First-principles data

1. Au2InBi (P4/mmm, #123): HSEsol elastic constant C11 98.27 GPa, elastic constant C12 101.2 GPa, elastic constant C13 39.04 GPa, elastic constant C33 159.4 GPa, elastic constant C44 -0.86 GPa
2. tungsten (W) (Im-3m, #229), -1% uniaxial strain along [110]: GFN1-xTB (tight binding) energy relative to the unstrained cell 1.877 meV/atom, uniaxial stress, positive in tension -3.692 GPa
3. TaNb2VN4 (Pmm2, #25): WC (remark: without LO-TO splitting) highest zone-center phonon frequency 656 cm-1
4. ordered AgIn0.5Ga0.5Se2 (I-4, #82): evGW0@PBEsol calculated smallest direct gap 2.532 eV; vs measured: AgIn0.5Ga0.5Se2 (alloy, I-42d): band gap 1.4 eV (optical transmission edge)